Calculated properties

formula & symmetry & case & method & theoretical direct gap E$_g$,dir [eV] & measured \\
\hline
cubic strontium titanium oxide & Pm-3m, No. 221 & +3% strain along [001], no Poisson relaxation & r2SCAN+D3(BJ) & 2.573 & unstrained SrTiO3 (perovskite, Pm-3m): smallest direct gap 3.75 eV (ellipsometry) \\